A substitutional Te impurity at the Bi site (TeBi) in trigonal BaBi2Mg2 (space group P-3m1, trigonal) (1 out of 12) was studied in r²SCAN, where its ΔE_sub equals -0.4 eV.
The (0001) facet of eta-Ni3Ti (14.4 Å slab) was studied in r²SCAN (remark: doubtful: it includes the strain energy of another functional's geometry), where its γ_surf equals 2.4 J/m^2.
Within LDA, rhombohedral GaO3Sc (space group R32, rhombohedral) (remark: doubtful: it includes the strain energy of another functional's geometry) is found to have a heat of formation of -3.0 eV/atom.
Within r²SCAN, a neutral Li interstitial in Ga6N5P (space group P3m1) (36-atom cell) is found to have a DOS near EF (about ±0.4 eV) of 0.087 states/eV per atom.
The (010) facet of orthorhombic Ga (space group Cmce, orthorhombic) (3.8 Å slab) was studied in PBEsol (remark: doubtful), where its DOS near EF (about ±0.2 eV) equals 0.382 states/eV per atom.
Within PBEsol, rhombohedral AlInO3 (space group R32, rhombohedral) is found to have a VRH shear modulus G of 90.13 GPa, a VRH-averaged elastic modulus E of 235.2 GPa, an elastic stiffness constant C11 of 355.2 GPa, an elastic stiffness constant C12 of 169.9 GPa, an elastic stiffness constant C13 of 121.2 GPa and an elastic stiffness constant C33 of 293.6 GPa.
A two-dimensional crystal of monoclinic Bi3SbTe6 (space group Cm, monoclinic) (1 layer thick) was studied in rVV10, where its energy of cleavage equals 0.4 J/m^2.
A neutral vacant O site (VO) in rock-salt CdO (O-rich limit, 32-atom supercell) was studied in SCAN (remark: doubtful: it includes the strain energy of another functional's geometry), where its formation energy equals 3.3 eV.
The (10-10) facet of trigonal Al5As6Ga (space group P31m, trigonal) (12.1 Å slab) was studied in r2SCAN+D3(BJ)-ATM, where its computed smallest valence-to-conduction band gap at the same k-point equals 2.017 eV.
Within r²SCAN, W (space group Im-3m) is found to have a DOS near EF (about ±0.4 eV) of 0.418 states/eV per atom, an isotropically averaged Drude plasma energy of 7.667 eV and a ⟨ρλ⟩ (orientational average) of 8.633 10⁻¹⁶ Ω m². In the lab, it shows a plasma energy of 6.4 eV. In the lab, W (Im-3m) shows a product of resistivity and mean free path of 10.1 10⁻¹⁶ Ω m² (film, by Fuchs' model, Fuchs-Sondheimer fit of resistivity against thickness).
A two-dimensional crystal of HfSe2 was studied in PBEsol, where its a-axis lattice constant equals 3.617 angstrom and its thickness t measured between outermost atomic centres equals 3.347 angstrom.
A substitutional Co impurity at the Cr site (CoCr) in rhombohedral CrCuS2 (space group R3m, rhombohedral) (14.3% Co-doped, under +3% (0001) epitaxial strain) was studied in LDA (remark: doubtful: the moment doesn't fit the electron count, so bands are partly filled on this k-mesh), where its net magnetic moment of the simulation cell (spin only) equals 17.8 Bohr magnetons and its largest atomic spin magnetic moment equals 2.758 Bohr magnetons.
Within HSE06@PBE, the (11-20) facet of hexagonal CCaFKO3 (space group P-6m2, hexagonal) (12.9 Å slab) is found to have a computed smallest valence-to-conduction band gap at the same k-point of 5.631 eV.
The (10-10) facet of trigonal Ga3LiNa2S3Se3 (space group P31m, trigonal) (16.7 Å slab) was studied in PBEsol (remark: doubtful: it includes the strain energy of another functional's geometry), where its γ_surf equals 0.1 J/m^2.
A neutral Hf vacancy (site 1 of 2) in Hf3ZrO8 (space group Pmm2) (24-atom cell) was studied in PBEsol, where its largest atomic spin magnetic moment equals 0.420 Bohr magnetons.
Within r2SCAN+D3(BJ), a two-dimensional crystal of rhombohedral Bi2Se3 (1 layer thick) is found to have an ionization energy of 6.2 eV.
Within PET-OMat-S (machine-learned potential), the (001) facet of monoclinic Cu5Zn2 (space group C2/m, monoclinic) (5.8 Å slab) is found to have a γ_surf of 1.5 J/m^2.
Within PBE+D3(BJ), the (10-10) facet of wurtzite GaP (space group P63mc, hexagonal) (10.1 Å slab) is found to have an electron affinity (EA) of 3.7 eV. Experiment gives GaP (zincblende, F-43m) an electron affinity of 3.65 eV (300 K).
Within PBEsol+D3, ZnCdAl4Se8 (space group C2) is found to have a heat of formation of -0.8 eV/atom.
A substitutional Te impurity at the Se site (TeSe) (site 1 of 2) in orthorhombic MoS4Se4W3 (space group Pmm2, orthorhombic) (1 out of 8) was studied in HSE06@PBE, where its computed maximum gap around the Fermi energy equals 1.158 eV and its computed E_LUMO − E_HOMO equals 1.158 eV.
Within PBEsol, monoclinic Bi2Ge2SeTe4 (space group Cm, monoclinic) is found to have a heat of formation of -0.1 eV/atom.
The (001) facet of InTe-II (12.6 Å slab) was studied in PBE, where its mean nearest-neighbour distance equals 3.076 angstrom, its film thickness (nucleus to nucleus) equals 10.04 angstrom and its min. internuclear distance equals 3.039 angstrom.
The (110) facet of monoclinic Ge2MoSi2W (space group C2/m, monoclinic) (9.0 Å slab) was studied in PBEsol, where its vacuum work function equals 5.0 eV.
The (110) facet of tetragonal Co2Mo2Ni (space group I4/mmm, tetragonal) (7.4 Å slab) was studied in r²SCAN (remark: doubtful), where its vacuum work function equals 4.3 eV.
Within MACE-MPA-0 (machine-learned potential), a neutral interstitial C atom (C_i) in trigonal I6TiV (space group P-31m, trigonal) (relative to the pure elements, supercell of 24 atoms) (remark: doubtful: it includes the strain energy of another functional's geometry) is found to have a formation energy of 3.1 eV.
The (110) facet of tetragonal Al5NiPt2Ru2 (space group P4mm, tetragonal) (6.5 Å slab) was studied in MACE-MPA-0 (machine-learned potential), where its γ_surf equals 1.6 J/m^2.
trigonal AsGa2N (space group P3m1, trigonal) was studied in PBEsol, where its computed band gap equals 0.0 eV.
Within r²SCAN, the (10-10) facet of wurtzite GeSi (13.5 Å thick hydrogen-passivated film) is found to have an electron affinity (EA) of 3.5 eV.
Within MACE-MPA-0 (machine-learned potential), the (10-10) facet of trigonal CrMnTe2 (space group P-3m1, trigonal) (10.6 Å slab) is found to have a γ_surf of 0.4 J/m^2.
The (11-20) facet of rhombohedral C2SiW (space group R3m, rhombohedral) (7.8 Å slab) was studied in PBEsol, where its vacuum work function equals 4.5 eV.
The (111) facet of bcc Au (4.8 Å slab) was studied in PBE+D3(BJ) (remark: doubtful: it includes the strain energy of another functional's geometry), where its γ_surf equals 1.5 J/m^2. Experiment gives Au (fcc, Fm-3m) a mean surface energy of 1.4 J/m² (solid surface tension).
Within PBE+D3(BJ), a two-dimensional crystal of rhombohedral As2Se3 (space group R-3m, rhombohedral) (2-layer-thick film) is found to have an electron affinity (EA) of 4.6 eV.